DFT results

formula  space group  case  theory  remark  volume [Å³/atom]  observed
Sr2SbF  P4/mmm  -  SevenNet-l3i5 (machine-learned potential)  -  29.8  -
SnCdTe2  R-3m  at 3 GPa  DFT-LDA  -  27.0  -
Al2GaN3  Cmc21, orthorhombic  -2.4% biaxial strain in the (001) plane  MACE-MPA-0 (machine-learned potential)  -  10.6  -
HfMoN2  P-3m1, trigonal  +2.25% uniaxial strain along [1-100]  DFT (r2SCAN)  -  11.0  -
CuF4P  R-3m, rhombohedral  -  DFT-LDA  -  11.2  -
O4TiW  Cmmm, orthorhombic  at 8 GPa  PET-OMat-S (machine-learned potential)  doubtful: it relaxed to a cell whose proportions differ from the given one's by over 8%  11.2  -
Bi5GaIn4  R3m, rhombohedral  +0.75% biaxial strain in the (0001) plane  DFT (PBE)  -  39.3  -
HfSi2  P6/mmm, hexagonal  -  DFT (PBEsol)  -  16.0  HfSi2 (Cmcm): volume = 16.23 Å³/atom (diffraction)
cubic SZn  -  -  PET-MAD-S 1.6 (machine-learned potential)  -  19.6  volume = 20.51 Å³/atom (diffraction)
rock salt PbTe  Fm-3m, cubic  -2% biaxial strain in the (001) plane  DFT (PBEsol)  -  32.2  unstrained PbTe (Fm-3m): volume = 33.36 Å³/atom (120 K, diffraction)
NiO6Si2Zn  C2/c, monoclinic  -  PBE+U  -  11.2  -
MgN2Sn  P3m1, trigonal  at 4 GPa  MACE-MPA-0 (machine-learned potential)  -  14.0  -
Ni2PdSn  Fm-3m  -  DFT-LDA  -  13.2  -
B2 LaMg  Pm-3m  -  DFT (r2SCAN)  -  31.4  volume = 31.29 Å³/atom (diffraction)
Au2In6Sn  P-3m1  P3m1 order with 33% unlike pairs  DFT (PBEsol)  -  25.3  -
LuTiO2S  P4/mmm  -  MACE-MPA-0 (machine-learned potential)  -  14.3  -
C2NbSi  P3m1, trigonal  -  DFT (PBE)  -  12.4  -
CdCo3O4  Pm-3m, cubic  -  PET-OMat-S (machine-learned potential)  not the ground state  11.1  -
1T-PtSe2  -  -2% uniaxial strain along [1-100]  PBE+D3(BJ)  -  19.7  unstrained PtSe2 (P-3m1): volume = 20.18 Å³/atom (diffraction)
Cu2Se4SnZn  I-42m, tetragonal  -2% uniaxial strain along [001]  PET-OMat-S (machine-learned potential)  -  23.8  unstrained Cu2Se4SnZn (I-42m): volume = 22.93 Å³/atom (diffraction)
Co4NiSi10  C2/m, monoclinic  -1.2% uniaxial strain along [010]  DFT (PBE)  -  12.8  -
CoPd  P-3m1, trigonal  -  EAM (force field)  -  13.2  -
CrO2Pt  C2/m, monoclinic  +1% biaxial strain in the (010) plane  DFT (PBEsol)  -  10.8  -
α-Bi2O3  -  -  DFT (r2SCAN)  -  16.6  volume = 16.47 Å³/atom (diffraction)